Computed values

| compound | space group | system | method | remark | result | expt. |
|---|---|---|---|---|---|---|
| WS3 | P4/ncc | sheet, 3 layers | HSE06@PBE | - | theoretical minimum direct band gap 1.554 eV | - |
| (110)-oriented xenotime-type lutetium(III) phosphate surface | - | slab thickness = 9.6 Å | PBE+D3 | - | E_vac − E_CBM 2.61 eV | - |
| (010)-oriented Si4TaTi surface | No. 38 | slab thickness = 5.3 Å | DFT-PBE | - | workfunction 4.74 eV | - |
| Mo2S2SeTe | No. 156 | Bi_Se (site 1 of 2), 1-in-6 replacement | rVV10 | doubtful | net spin magnetisation per cell 0.477 μB; maximum atom-resolved spin moment 0.068 μB | - |
| Ge3Si3N8 | R-3m | neutral Ge vacancy (4-fold site), 28-atom cell | DFT-PBE | doubtful | maximum atom-resolved spin moment 0.229 μB | - |
| PbSe | Cmcm | sheet, 2 layers | PBE0@PBE | - | theoretical E_g 2.21 eV | bulk PbSe (rocksalt, Fm-3m): band gap 0.26 eV (direct) |
| SbScSeTe2 | R3m | - | PBE+D3(BJ) | doubtful | density of states within about 0.2 eV of the Fermi energy 0.021 states/eV per atom | - |
| GaAl3PAs3 | R3m | (11-20) surface, 4.0 Å film | PET-MAD-S 1.6 (machine-learned potential) | - | E_surf 0.67 J/m^2 | - |
| CdTe2Zn | No. 156 | Cd_Zn^{0}, 36 atoms per supercell, pure elements as reference | optB88-vdW | doubtful: it includes the strain energy of another functional's geometry | energy of formation 0.15 eV | - |
| NbO8Ta2V | No. 35 | Nb_Ta^{0} (site 1 of 2), 24-atom supercell | DFT-PBE | - | density of states within about 0.4 eV of the Fermi energy 0.436 states/eV per atom; spin polarization around the Fermi energy 34.75 %; net spin magnetisation per cell 6.377 μB; maximum atom-resolved spin moment 2.177 μB | - |
| CGe3Si4 | No. 6 | V_C^{0} (site 2 of 2), 32-atom supercell | AM05 | - | net spin magnetisation per cell 0.000 μB; maximum atom-resolved spin moment 0.000 μB | - |
| silicon monophosphide | - | V_P^{0} (site 2 of 3) in a sheet, 36-atom supercell | DFT-PBE | - | distance between the outermost atomic planes 4.814 Å; avg. 1NN radial relaxation around the defect (+ outward, − inward) -0.174 Å; maximum host-atom displacement Δr_max 0.584 Å | - |
| Hf2O8SiSn | No. 119 | - | MACE-MPA-0+D3(BJ) (machine-learned potential) | - | K_0 206 GPa | - |
| (110)-oriented β-lutetium disilicate surface | - | slab thickness = 5.3 Å | AM05 | - | theoretical minimum direct band gap 3.704 eV | bulk Lu2Si2O7 (C2/m): optical gap 7.15 eV (10 K, exciton peak in synchrotron VUV luminescence excitation) |
| BiGeInTe4 | No. 160 | - | DFT-r2SCAN | - | theoretical minimum direct band gap 0.914 eV | - |
| GaInSSe | No. 160 | nanosheet, thickness of 3 layers | PBE0@PBE | doubtful | E_vac − E_CBM 4.20 eV | - |
| Ga5AlAs4Sb2 | P1 | neutral As vacancy (site 2 of 4), 24-atom cell, from the pure elements | DFT-PBEsol | - | energy of formation 2.37 eV | - |
| AgCLiO3 | No. 4 | - | DFT-PBEsol | doubtful: the cell and its end members may not have kept one structure | energy of mixing ΔE_mix (reference states: Ag2CO3 and Li2CO3, both in space group P21/m) 15.09 meV/atom | - |
| anatase-type zirconium oxide | - | - | rigid-ion Morse (force field) | - | cell volume per atom 14.2 Å3/atom | ZrO2 (P21/c): volume 11.74 Å³/atom (diffraction) |
| beryllium dichloride | No. 164 | nanosheet, layer number N = 1 | r²SCAN+D3(BJ) | - | theoretical minimum direct band gap 7.004 eV | - |
| CGe3Si2 | No. 156 | V_C^{0}, 24-atom supercell | rSCAN | - | density of states within about 0.4 eV of the Fermi energy 0.138 states/eV per atom | - |
| GePd2Si | No. 31 | - | DFT-PBE | - | density of states within about 0.2 eV of the Fermi energy 0.251 states/eV per atom | - |
| AlInN2 | No. 156 | Li_i^{0}, 36-atom supercell | DFT-r2SCAN | - | maximum host-atom displacement Δr_max 0.104 Å | - |
| (001)-oriented α-cristobalite silicon(IV) oxide surface | - | slab thickness = 7.0 Å | HSE06@PBE | - | theoretical E_g 5.53 eV | bulk SiO2 (phase not stated): band gap 9.0 eV (300 K) |